Simulation summary

C (carbon) [R-3m] ((0001) in-plane biaxial strain of +1.6%) was studied in LDA, where its strain energy Es equals 17.13 meV/atom and its direction-averaged in-plane stress σip (positive for tension) equals 18.58 GPa.

Within PBE, In2GaAlO6 [R3] ([1-100] axis strained uniaxially by +1.2%) is found to have a strain energy Es of 1.072 meV/atom and a uniaxial normal stress (compression negative) of 2.743 GPa.

beta-zinc pyrovanadate [C2/m] (external pressure of 6 GPa) was studied in PBE, where its electron effective mass m* equals 1.36 mₑ.

Within PET-MAD-S 1.6+D3(BJ) (machine-learned potential), KNaGeF6 [F-43m] is found to have an isotropic shear modulus μ (Hill approximation) of 22.90 GPa, a modulus of elasticity (Hill average) of 58.14 GPa, an elastic tensor component C11 of 88.87 GPa, an elastic tensor component C12 of 18.62 GPa, an elastic tensor component C44 of 17.08 GPa and a Hill-averaged Poisson ratio of 0.270.

NaCuTaNbO6 [R3] was studied in LDA, where its isotropic shear modulus μ (Hill approximation) equals 59.86 GPa, its modulus of elasticity (Hill average) equals 163.2 GPa, its elastic tensor component C11 equals 313.7 GPa, its elastic tensor component C12 equals 169.1 GPa and its elastic tensor component C13 equals 144.1 GPa.

Within PBEsol+D3, ordered Ge0.25Si0.75O2 [C2] ((100) in-plane biaxial strain of -2.4%) is found to have a calculated minimum vertical band gap of 4.819 eV.

cubic strontium hafnate (external pressure of 4 GPa) was studied in WC, where its electron effective mass m* equals 0.46 mₑ.

ordered MoS1.5Se0.5 [P3m1] was studied in HSE06, where its calculated band gap Eg equals 1.25 eV. Measurements on MoS1.5Se0.5 (alloy, P63/mmc) find an optical gap of 1.79 eV (1 layer, photoluminescence).

Within PBEsol, MoSeO4 [P2/m] (external pressure of 7.5 GPa) is found to have an atomic volume of 11.0 Å³/atom.

CdZnSi2O6 [R3] was studied in MACE-MPA-0+D3(BJ) (machine-learned potential), where its formation enthalpy equals -2.27 eV per atom.

Nb3C2 [P6_3/mmc] (at the lattice parameters of Zr3C2) was studied in optB88-vdW, where its near-Fermi-level density of states (DOS, window half-width ≈ 0.2 eV) equals 0.956 states/eV per atom.

LiNbO3 [R3m] was studied in PBE, where its atomic volume equals 12.7 Å³/atom. Experimentally, LiNbO3 (R3c) has a volume of 10.63 Å³/atom (293 K, diffraction).

Within PBE, ordered In0.2Ga0.8N [R3m] ((0001) in-plane biaxial strain of +3%) is found to have a calculated band gap Eg of 0.75 eV. When In0.2Ga0.8N (alloy, P63mc) is measured, the band gap is 2.4 eV (film, 298 K, n-type, corrected for Fermi energy using interpolated electron mass, resonant Raman scattering).

Zr2TiGeO8 [Cm] ((100) in-plane biaxial strain of +1%) was studied in PET-OMAD-S (machine-learned potential), where its atomic volume equals 13.2 Å³/atom.

Within PBE, a two-dimensional crystal of NbS2 (niobium disulfide) (at the lattice parameters of NbSe2) is found to have an average nearest-neighbor distance ⟨dNN⟩ of 2.504 Å, a separation of the outermost nuclei along the surface normal of 2.984 Å and an average S-site bond length (3 nearest neighbors) of 2.504 Å.

K3CuCr2O8 [P-3m1] (on the lattice of K3NaCr2O8) was studied in HSE06, where its calculated minimum vertical band gap equals 2.364 eV.

Within PBEsol, Ti4Co5Ni [P4/mmm] ((110) in-plane biaxial strain of -1%) is found to have a lattice parameter a of 2.979 Å, a lattice parameter c of 13.49 Å, a ρ of 7.557 g/cm³, an average nearest-neighbor distance ⟨dNN⟩ of 2.458 Å, a minimum first-shell distance around Co of 2.419 Å and a distance from cobalt to the furthest atom in its first coordination sphere of 2.979 Å.

Within r²SCAN+rVV10, GaS (gallium(II) sulfide) [R-3m] ((0001) in-plane biaxial strain of -1.2%) is found to have a calculated band gap Eg of 2.00 eV. Experiment gives GaS (3-layer polytype, R-3m) a band gap of 2.55 eV (film, room-temperature photoluminescence).

Within GFN1-xTB (tight binding), Ga2InPAs2 [I-4m2] is found to have a bulk modulus B0 of 63 GPa.

SnGeSi [Cm] ((001) in-plane biaxial strain of +0.8%) was studied in MACE-MPA-0 (machine-learned potential), where its strain energy Es equals 0.907 meV/atom and its direction-averaged in-plane stress σip (positive for tension) equals 0.697 GPa.

Within SevenNet-l3i5 (machine-learned potential), ordered WSe0.25Te1.75 [P3m1] (remark: doubtful: it includes the strain energy of another functional's geometry) is found to have a formation enthalpy of -0.15 eV per atom.

Within LDA, Zn5SSe3Te [Imm2] ((001) biaxial strain, ε∥ = +3%, ε⊥ = 0) is found to have a calculated band gap Eg of 0.93 eV.

CsO3Cl [P2_1/m] was studied in LDA (remark: doubtful), where its electron effective mass m* equals 2.14 mₑ.

Within PBEsol, gamma-aluminum hydride (+2% [100] uniaxial strain, lateral dimensions fixed) is found to have a strain energy Es of 0.864 meV/atom and a uniaxial normal stress (compression negative) of 1.735 GPa.